DFT results

Within r2SCAN, KNa2P3O9 (P-1) is found to have a bulk modulus K of 34 GPa. Within r²SCAN+rVV10, the Rb₃PS₄(021) surface (Pnma) is found to have a specific surface energy of 0.4 J/m2. MnEuSrO₄ (I4mm) was studied in r2SCAN, where its G equals 82 GPa and its elastic modulus equals 208 GPa. CoSnB₂O₆ (R3̄) was studied in r²SCAN+U (remark: the magnetic order is undecided), where its largest atomic magnetic moment equals 2.66 μB, its magnetic polarization J equals 0.36 T and its FM stabilisation energy against the most favourable competing order equals 0.0 meV per magnetic atom. As measured, CoSnB2O6 (R-3) has a saturation moment per atom of 0.213 μB (powder, in a saturating field, 1.8 K, saturation magnetization in fields up to 14 T). Within r²SCAN+rVV10, Zr6CoAs2 (P-62m) is found to have a formation energy per atom of -0.8 eV per atom. AlAg₄₀Sb₇S₃₂ (Cm) was studied in r²SCANh, where its total magnetic moment per atom equals 0.0 μB per atom. Within r2SCAN, the B20 OsSi(221) surface (remark: may be polar) is found to have a specific surface energy of 2.5 J/m2. the Zr₅Si₄(100) surface (P2₁/c) was studied in r2SCAN, where its specific surface energy equals 1.7 J/m2. Within r2SCAN, the C15 W₂Zr(111) surface is found to have a vacuum work function of 3.0 eV. IrNi₅ (C2/m) was studied in r2SCAN, where its total magnetic moment per atom equals 0.8 μB per atom. Within r2SCAN, a neutral K vacancy defect in Tl₂Au₃K₃ (Cmcm) (K-rich limit) is found to have an E_f of 1.1 eV. the Hf₂S(202̄1) surface (P6₃/mmc) was studied in r2SCAN, where its specific surface energy equals 1.9 J/m2. An As-for-Cd substitution in BeCd₃S₄ (I4̄2m) was studied in the study of a defect (r²SCAN, against HSE06's band edges), where its defect formation energy E_f (E_F at midgap, most favorable chemical potentials) equals 1.42 eV and its defect formation energy at mid-gap on the lowest-energy site under the most favorable growth conditions equals 1.39 eV. the AgSc₃N(100) surface (I4/mcm) was studied in r2SCAN, where its vacuum work function equals 2.8 eV. Within HSE06, Cu₂SrGeS₄ (I4̄2m) is found to have a formation energy per atom of -0.9 eV per atom. Within r²SCAN+rVV10, SrIrBe (P4/nmm) is found to have a formation energy per atom of -0.4 eV per atom. Within HSE06 with spin-orbit coupling, chalcopyrite TlCuS2 (I-42d) is found to have a difference between the direct and fundamental band gaps (HSE06+SOC) of 0.00 eV and a SOC-induced band gap narrowing (HSE06) of -0.01 eV. Cu₃Ni₄Hf₂ (C2/m) was studied in r2SCAN, where its formation energy per atom equals -0.3 eV per atom. InCu₂BSe₄ (I4̄) was studied in a fit to the RPA's screening (on r²SCAN's bands), where its inverse screening length μ equals 1.25 Å⁻¹. Within r2SCAN, Nb₃AsTe₃ (P6₃/m) is found to have a ρ of 7.16 g/cc, an E_compound − E_competing phases of -13 meV atom⁻¹, an energy of cohesion of 4.78 eV per atom and a Fermi-level density of states of 0.35 per eV per atom. the Hf₂Te(001) surface (C2/m) was studied in r2SCAN, where its vacuum work function equals 3.4 eV. Within HSE06 with spin-orbit coupling where it matters, over all directions, orthorhombic ZnSiN₂ (Pna2₁) is found to have an electron effective mass of 0.36 m0. Sn₃Sc₂O₉ (P6₃/mcm) was studied in r2SCAN (remark: without LO-TO splitting), where its ω_max(Γ) equals 762 cm⁻¹. Within r²SCAN+rVV10, rock-salt InN (Fm3̄m) is found to have a ρ of 8.56 g/cc, an E_compound − E_competing phases of 133 meV atom⁻¹ and an energy of cohesion of 3.74 eV per atom. Experiment gives InN (wurtzite, P63mc) a density of 6.88 g/cm³ (300 K) and a cohesive energy of 3.99 eV per atom.